At the HSE level, Al3 B1 Cr8 in P422 shows a lowest optical phonon frequency at Γ (imaginary shown as negative) of -78.50 cm⁻¹.
According to SCAN+rVV10, Ga1 Ir2 Mg1 in P4/mmm (+0.75% biaxial strain in the (100) plane) has a theoretical energy band gap of 0.00 eV.
At the r2SCAN+D3(BJ) level, Ge1 In1 S3 in C2/m (-3% biaxial strain in the (001) plane) shows a V/N of 22.2 A^3/atom.
At the SG4 level, stannous telluride in Cmc2<sub>1</sub> (remark: doubtful: it includes the strain energy of another functional's geometry) shows an E<sub>form</sub> of -0.26 eV atom⁻¹. In the lab, SnTe (Fm-3m) shows a formation enthalpy of -60.6 kJ/mol (give or take 0.043, at 298 K, by mass spectrometry of the vapour).
At the DFT-LDA level, Br1 H1 I1 Y1 in R3m (remark: without LO-TO splitting) shows a top zone-centre optical mode of 1094 cm⁻¹.
At the BEEF-vdW level, trirutile MgBi<sub>2</sub>O<sub>6</sub> (+1% biaxial strain in the (001) plane) shows a V/N of 13.6 A^3/atom.
At the r²SCAN level, Zn4Sn3GeN8 in P1 (at 10 GPa) (remark: without LO-TO splitting) shows a top zone-centre optical mode of 756 cm⁻¹.
At the PET-OMAD-S (machine-learned potential) level, Ga2 Ge1 N4 Zn1 in I-4 shows a V/N of 11.3 A^3/atom.
According to GGA-PBEsol, Nb1 Ni2 Ti3 in Fmm2 has an E<sub>form</sub> of -0.28 eV atom⁻¹.
At the r²SCAN level, C1 N4 Si3 in Pm shows an average nearest-neighbor distance around C (CN = 4) of 1.655 Å and an average nearest-neighbor distance around Si (CN = 4) of 1.839 Å.
At the HSE level, Al1 As3 Ga4 P2 in R3m (remark: without LO-TO splitting) shows a top zone-centre optical mode of 420 cm⁻¹.
According to GGA-PBEsol, Be2 Li1 Na1 Sb2 in P-3m1 has a lowest optical phonon frequency at Γ (imaginary shown as negative) of 50.60 cm⁻¹, a mean high-frequency relative permittivity of 10.82 and a n<sub>∞</sub> (orientational average) of 3.289.
According to HSE12s, Cd3 Pb1 Se4 Sn2 Te2 in C2 has a theoretical energy band gap of 0.34 eV.
At the SOGGA11 level, MgBePb2As4 in I-4 (remark: without LO-TO splitting) shows a top zone-centre optical mode of 526 cm⁻¹.
At the r²SCAN level, Al2 Ir5 La1 in I4/mmm shows a V/N of 15.6 A^3/atom.
At the r²SCAN level, Cs2 O5 P2 S1 in Imm2 (+2% biaxial strain in the (001) plane) shows a lowest optical phonon frequency at Γ (imaginary shown as negative) of -48.41 cm⁻¹, a mean high-frequency relative permittivity of 2.279 and a n<sub>∞</sub> (orientational average) of 1.510.